Calculated properties

compound & space group & case & method & remark & result & expt. \\
\hline
CsCl-type LiAu & Pm-3m & - & LAK & - & V/N 17 Å3/atom & - \\
Ce3ZrO8 & No. 123 & initial space group P4/mmm & DFT-HSE06 & - & theoretical band gap Eg 3.6 eV & - \\
GeSi2O6 & No. 5 & (100) plane strained biaxially by -0.75% & rigid-ion Morse (force field) & - & ΔE vs. the undeformed cell 0.315 meV per atom; mean in-plane normal stress in the tension-positive convention -0.490 GPa & - \\
InGaN2 & No. 156 & - & DFT-PBE & - & theoretical band gap Eg 0.2 eV & In0.5Ga0.5N (alloy, wurtzite, P63mc): band gap = 1.75 eV (film, 295 K, optical absorption) \\
calcite-type AlBO3 & - & - & revPBE & - & theoretical minimum direct band gap 6.114 eV & - \\
SnGe5Si2 & No. 160 & at 1.5 gigapascals & DFT-PBE & doubtful & DOS near EF (about ±0.2 eV) 0.023 states/eV per atom & - \\
RbAu & No. 221 & - & DFT-r2SCAN & - & V/N 34 Å3/atom & volume = 34.41 Å³/atom (293 K, diffraction) \\
Ti2FeAlO6 & No. 25 & - & rev-vdW-DF2 & doubtful & maximum spin magnetic moment on a single atom 3.504 μ_B & - \\
Mn3PO4F3 & R3 & - & DFT-r2SCAN & - & theoretical band gap on the k-point mesh, which may exceed the true gap (0 if below 0.1 eV) 3.01 eV & - \\
PbSiC2 & P3m1 & -1.5% biaxial strain in the (10-10) plane & DFT (LDA) & - & ΔE vs. the undeformed cell 7.374 meV per atom; mean in-plane normal stress in the tension-positive convention -5.775 GPa & - \\
Ta4Si3Ge & No. 47 & - & DFT-PBE & - & DOS near EF (about ±0.2 eV) 0.416 states/eV per atom & - \\
NiAg & No. 123 & - & SevenNet-0 (machine-learned potential) & - & heat of formation 0.3 eV/atom & - \\
Sn2Mo2S7Se & No. 156 & uniaxial strain ∥ [11-20]: +1.5% & PBE+D3(BJ) & - & V/N 20 Å3/atom & - \\
RbLiSO & No. 156 & - & DFT-PBE & - & cell length a 4.628 Å; unit-cell parameter c 10.11 Å; crystal density 2.488 g/cc; average nearest-neighbor distance 2.130 Å & - \\
open-framework Si (Si24) & - & uniaxial strain ∥ [010]: -3.6% & DFT-PBE & - & hole eff. mass (directional harmonic avg.) 0.291 m_e; ΔE vs. the undeformed cell 15.89 meV per atom; longitudinal stress in uniaxial tension (+) or compression (−) -6.348 GPa & unstrained Si (phase not stated): hole mass = 0.16 m_e (smallest effective mass) \\
LuYSc2O6 & No. 123 & - & DFT-PBE & without LO-TO splitting & ω_max(Γ) 788 cm^-1 & - \\
CoCu & No. 123 & - & PET-OMat-S (machine-learned potential) & - & V/N 11 Å3/atom & - \\
NiCu7 & No. 225 & +2% biaxial strain parallel to (001), zero out-of-plane strain & DFT-PBEsol & - & DOS near EF (about ±0.2 eV) 0.327 states/eV per atom; mean in-plane normal stress in the tension-positive convention 6.537 GPa & - \\
LiInOTe & No. 25 & +1.6% biaxial strain parallel to (001), zero out-of-plane strain & DFT (LDA) & - & average nearest-neighbor distance 2.281 Å; distance from oxygen to the closest atom in its first coordination shell 2.125 Å; largest O–ligand distance in the first coordination shell 2.132 Å & - \\
W2TeO9 & No. 65 & - & DFT-PBEsol & doubtful & me* 0.25 m_e & - \\
alpha-cristobalite-like CO2 & No. 92 & uniaxial strain ∥ [001]: +0.5% & DFT-PBE & - & theoretical band gap Eg 6.5 eV & - \\
BN & No. 42 & - & GFN1-xTB (tight binding) & - & V/N 9 Å3/atom & BN (F-43m): volume = 5.91 Å³/atom (diffraction) \\
GeSi3O8 & No. 12 & (001) plane strained biaxially by +2.4% & PET-OMat-S (machine-learned potential) & - & ΔE vs. the undeformed cell 15.21 meV per atom; mean in-plane normal stress in the tension-positive convention 11.89 GPa & - \\
Mn & No. 229 & - & DFT-PBE & not the ground state & crystal density 8.330 g/cc; average nearest-neighbor distance 2.423 Å; cell length a 2.798 Å; average Mn-site bond length (8 nearest neighbors) 2.423 Å & Mn (α, I-43m): density = 7.4 g/cm³ (298 K) \\